DFT results

With LDA, we obtain for CoPd<sub>3</sub> (P4/mmm, no. 123) (under biaxial strain of +2% in the (001) plane, other dimensions fixed) a density of states within about 0.2 eV of the Fermi energy of 1.118 states/eV per atom, a Fermi velocity averaged over the Fermi surface of 3.277 10⁵ m/s, a spin polarization near E<sub>F</sub> of -49.86 %, a maximum atom-resolved spin moment of 1.966 Bohr magnetons and an average in-plane stress (tensile positive) of 8.679 GPa. As measured, unstrained CoPd3 (phase not stated) has an ordered moment of 2 μB (for Co, neutron diffraction).

With HSE06, we obtain for δ-AuSn (under uniaxial strain of -0.5% in the [0001] direction) a density of states within about 0.2 eV of the Fermi energy of 0.316 states/eV per atom, a Fermi velocity averaged over the Fermi surface of 11.59 10⁵ m/s, a strain energy of 0.305 meV per atom and a σ (uniaxial, tension positive) of -0.657 GPa.

With PBEsol, we obtain for TiAlSi (P-62m, no. 189) (constrained to the ScAlSi lattice) a density of states within about 0.2 eV of the Fermi energy of 0.872 states/eV per atom.

With B3PW91, we obtain for ordered GaAs<sub>0.25</sub>P<sub>0.75</sub> (I-42m, no. 121) a V/N of 21.0 Å^3/atom.

With HSE06, we obtain for PbMg<sub>3</sub>SeTe<sub>3</sub> (P3m1, no. 156) a calculated electronic band gap of 2.02 eV.

With r²SCAN, we obtain for NbZrTi<sub>2</sub>N<sub>4</sub> (Pmm2, no. 25) (constrained to the HfZrTi<sub>2</sub>N<sub>4</sub> lattice) an electron-phonon resistivity at 300 K of 34.6 uOhm cm.

Calculations on RbNaCdTe<sub>2</sub> (I-4m2, no. 119) with PET-MAD-S 1.6+D3(BJ) (machine-learned potential) yield a compression modulus of 20 GPa.

With r²SCAN+D3(BJ), we obtain for ordered In<sub>0.75</sub>Ga<sub>0.25</sub>Se (R3m, no. 160) (under uniaxial strain of +1.6% in the [11-20] direction) a lowest zone-centre optic mode frequency (negative when imaginary) of 16.80 1/cm.

With PET-OMat-S (machine-learned potential), we obtain for SrSnTe<sub>2</sub> (R-3m, no. 166) (remark: doubtful) a mean phonon thermal conductivity κ<sub>ph</sub> at a temperature of 300 K of 1.496 W/m-K, a κ<sub>lat</sub> ⊥ c at 300 K of 1.429 W/m-K, a c-axis phonon thermal conductivity κ<sub>ph</sub> at T = 300 K of 1.629 W/m-K and an orientation-averaged phonon thermal conductivity at 300 K for isotopically pure material of 1.507 W/m-K.

With HSE06, we obtain for RbScMgBr<sub>6</sub> (P312, no. 149) a calculated minimum vertical band gap of 4.754 eV.

Calculations on NbV<sub>2</sub>Zn<sub>3</sub> (C2/m, no. 12) (constrained to the NbV<sub>2</sub>Al<sub>3</sub> lattice) with LDA yield a density of states within about 0.2 eV of the Fermi energy of 0.865 states/eV per atom.

Calculations on Mg2GeO4 (Cmc21) with r²SCAN yield a V/N of 9.4 Å^3/atom. As measured, Mg2GeO4 (Fd-3m) has a volume of 10.01 Å³/atom (diffraction).